Computed values

We ran PBEsol+SOC on ordered Cd<sub>0.75</sub>Mg<sub>0.25</sub>S<sub>0.5</sub>Se<sub>0.5</sub> (#35) and found that its m<sub>h</sub>* (harmonic average over directions) is 0.298 m_e.
We ran GGA-PBE on Ti<sub>4</sub>Pt<sub>3</sub>NiSi<sub>8</sub> (#6) and found that its V/N is 15.4 Å³ per atom.
We ran MACE-MPA-0 (machine-learned potential) on PtNi<sub>4</sub>Si<sub>5</sub> (#123) and found that its C<sub>11</sub> is 211.8 GPa, its C<sub>12</sub> is 171.4 GPa, its C<sub>13</sub> is 176.3 GPa, its C<sub>33</sub> is 194.5 GPa and its C<sub>44</sub> is -184.6 GPa.
We ran LDA on ordered Sn<sub>0.5</sub>Ge<sub>0.25</sub>Si<sub>0.25</sub>O<sub>2</sub> (#82) (remark: doubtful) and found that its m<sub>h</sub>* (harmonic average over directions) is 6.475 m_e.
We ran HSE on monoclinic LaNbO₈TaTi (No. 3) and found that its net magnetization is 0.08 μ_B/atom.
When Nb<sub>3</sub>CN (#160) (using the Zr<sub>3</sub>CN cell parameters) is calculated with GGA-PBEsol, the near-Fermi-level density of states (DOS, window half-width ≈ 0.2 eV) is 0.695 states/eV per atom, the polarization-averaged intraband plasma energy is 4.758 eV, the ab-plane unscreened plasma frequency is 4.608 eV, the bare c-axis plasma frequency ω<sub>p</sub>,c is 5.044 eV, the directionally averaged resistivity–mean free path product is 9.126 10⁻¹⁶ Ω m² and the product of resistivity and electron mean free path in the ab plane is 9.578 10⁻¹⁶ Ω m².
We ran GGA-PBE on La<sub>2</sub>ScAlO<sub>6</sub> (#123) and found that its V/N is 12.3 Å³ per atom.
When ordered MoS<sub>0.5</sub>SeTe<sub>0.5</sub> (#156) ((0001)-plane biaxial strain: +0.75%) is calculated with PBE+D3(BJ), the m<sub>h</sub>* (harmonic average over directions) is 0.905 m_e, the E<sub>strain</sub> is 1.346 meV atom⁻¹ and the mean in-plane normal stress in the tension-positive convention is 1.565 GPa.
When Mn<sub>3</sub>Fe<sub>8</sub>Co (#155) (uniaxially strained by -1.5% along [1-100]) is calculated with MEAM (force field), the V/N is 11.8 Å³ per atom.
We ran GLLB-SC on a sheet of BiSbGa2Te6 (+3% biaxial strain in its plane) and found that its m<sub>h</sub>* (harmonic average over directions) is 0.547 m_e.
When Ge<sub>2</sub>Si<sub>2</sub>C (#160) is calculated with GFN1-xTB (tight binding), the V/N is 18.4 Å³ per atom.
We ran GGA-PBE on AgCu3O8 (Amm2) and found that its near-Fermi-level density of states (DOS, window half-width ≈ 0.4 eV) is 0.527 states/eV per atom.
When ZrTi3O8 (C222) (+1.2% shear strain between [100] and [010]) is calculated with GGA-PBE (remark: doubtful: the cells may differ in a second way, such as a distortion that only some of them made, so their differences needn't come from the stated change), the average electron effective mass is 0.70 m_e.
We ran GGA-PBEsol on ScBiAl<sub>2</sub>O<sub>6</sub> (#123) and found that its average electron effective mass is 1.15 m_e.
We ran r²SCAN on MoSi<sub>3</sub>C<sub>4</sub> (#156) and found that its near-Fermi-level density of states (DOS, window half-width ≈ 0.2 eV) is 0.213 states/eV per atom.
When a sheet of W<sub>2</sub>MoS<sub>5</sub>Se (uniaxially strained by -0.5% along a shortest lattice vector) is calculated with GGA-PBEsol (remark: doubtful), the ionization potential is 5.81 eV.
We ran GGA-PBEsol on ordered AlSb<sub>0.25</sub>As<sub>0.75</sub> (#215) and found that its average electron effective mass is 0.14 m_e.
When a sheet of NbCoTe2 (-1% biaxial strain in its plane) is calculated with r²SCAN, the E<sub>strain</sub> is 2.307 meV atom⁻¹ and the mean in-plane 2D stress (positive = tensile) is -1.137 N/m.
When PbMnTe<sub>2</sub> (#12) (using the CaMnTe<sub>2</sub> cell parameters) is calculated with GGA-PBE, the ⟨d<sub>NN</sub>⟩ is 2.978 angstrom and the average of the 6 shortest interatomic distances from the Pb site is 3.226 angstrom.
When a sheet of WMoSe4 is calculated with PBE+SOC, the electron affinity (EA) is 3.75 eV.
We ran GGA-PBE on BaFe<sub>3</sub>NiC (#191) and found that its maximum site-projected spin moment is 2.010 μ_B.
We ran LDA on Mo<sub>6</sub>CoAg (#200) ((001)-plane biaxial strain: +1.6%) and found that its near-Fermi-level density of states (DOS, window half-width ≈ 0.2 eV) is 1.241 states/eV per atom, its spin polarization P close to the Fermi level is -10.73 % and its maximum site-projected spin moment is 0.384 μ_B.
We ran LDA (VWN) on colquiriite-type LiCaVF<sub>6</sub> and found that its maximum site-projected spin moment is 1.648 μ_B.
We ran PET-OMAD-S (machine-learned potential) on hexagonal Cu1 N4 Sc2 Si1 (P-6m2, No. 187) and found that its lowest optical phonon frequency at Γ (imaginary shown as negative) is 118.1 1/cm.
We ran GGA-PBEsol on MnCoAl<sub>2</sub> (#123) ((110)-plane biaxial strain: +1.2%) and found that its cell length a is 4.077 angstrom, its length of lattice vector c is 2.869 angstrom, its ρ<sub>calc</sub> is 5.846 g/cm^3, its ⟨d<sub>NN</sub>⟩ is 2.493 angstrom, its shortest Al–X distance (X in the first shell) is 2.493 angstrom and its largest Al–ligand distance in the first coordination shell is 2.493 angstrom.
When rock-salt zirconium nitride (#225) is calculated with r²SCAN, the V/N is 12.1 Å³ per atom. Experiment gives it a volume of 11.99 Å³/atom (diffraction).
When AgAu2Sn (F-43m) is calculated with PET-MAD-S 1.6 (machine-learned potential), the C<sub>11</sub> is 81.22 GPa, the C<sub>12</sub> is 101.4 GPa and the C<sub>44</sub> is 20.27 GPa.
We ran GGA-PBEsol on Li<sub>2</sub>Co<sub>3</sub>F<sub>8</sub> (#166) and found that its net magnetization is 0.69 μ_B/atom.
When L10 CoFe (P4/mmm) (at 7.5 GPa) is calculated with GGA-PBE, the V/N is 11.1 Å³ per atom. In experiments on CoFe (Pm-3m) at ambient pressure, the volume is 11.66 Å³/atom (diffraction).
We ran GFN1-xTB (tight binding) on Al6P5As (P3m1) and found that its C<sub>44</sub> is 31.10 GPa.
When a sheet of PbSnGeTe<sub>4</sub> (in-plane strain: +0.8%, biaxial) is calculated with GGA-PBEsol, the ⟨d<sub>NN</sub>⟩ is 2.944 angstrom, the thickness t measured between outermost atomic centres is 10.96 angstrom, the shortest Ge–X distance (X in the first shell) is 2.857 angstrom and the largest Ge–ligand distance in the first coordination shell is 3.040 angstrom.
When ordered LiTa<sub>0.5</sub>Nb<sub>0.5</sub>O<sub>3</sub> (#5) (uniaxially strained by +1% along [010]) is calculated with PBE0@PBE, the calculated E<sub>g</sub>^dir is 6.543 eV.